Computed values

Formula; Symmetry; experiment; Theory; Bulk modulus K [GPa]
Rh5In7; No. 107; -; r²SCAN; 121
Mg2Ag6In; P42/mnm; -; r²SCAN; 85
Ni7GeAs2; No. 62; -; r²SCAN; 160
Ir3Si2; P-3m1; -; LDA; 277
Y2HfO5; No. 63; -; r²SCAN; 153
alpha-AgSO4; No. 15; -; r²SCAN+rVV10; 45
Ca2Ni3O8; C2/m; -; r²SCAN+U; 147
La3AuO; Pnma; -; r²SCAN; 69
CaMg11Pd; C2/m; -; r²SCAN; 42
Ca2Zn5Ge; No. 63; -; r²SCAN+rVV10; 65
BiVO4; No. 60; BiVO4 (C2/c): bulk modulus 150 GPa; r²SCAN; 89
La3PtSi3; No. 44; -; r²SCAN+rVV10; 77
GdFe4Al8; No. 139; -; r²SCAN; 118
HfCoAs; No. 62; -; r²SCAN; 194
rhombohedral MoS2; -; bulk modulus 49 GPa (3-layer polytype, powder, 300 K, synchrotron X-ray diffraction); r²SCAN+D4; 55
CaHg3Se4; P-43m; -; r²SCAN+rVV10; 47
Sc2ZrOs2Cd; No. 164; -; r²SCAN; 146
DyZrSb; I4/mmm; -; r²SCAN; 81
TiGa4C4; No. 164; -; GGA-PBEsol; 166
FeNi8; No. 12; -; r²SCAN; 216
anti-K2NiF4-type Sr4Sb2O; -; -; r²SCAN; 45
Ba8Co7O21; No. 9; -; r²SCAN+U; 97
alpha-Nb2C; No. 62; -; r²SCAN+rVV10; 243
Ti3Ni2Zn3; No. 123; -; r²SCAN; 127
CsPt4Ge4; No. 87; -; r²SCAN; 99
Rb2InGe4As7; No. 8; -; r²SCAN+rVV10; 25
Li16Mn7SiTe8O48; No. 146; -; r²SCAN+U; 160
Pd4Cu5Ge; No. 83; -; r²SCAN; 170
HfFeAl; No. 63; -; r²SCAN; 130
Pt3SnBi5; No. 10; -; r²SCAN; 90
Ta2Re3Mn; No. 194; -; r²SCAN; 270
Cu2HgSiTe3S; No. 8; -; r²SCAN; 55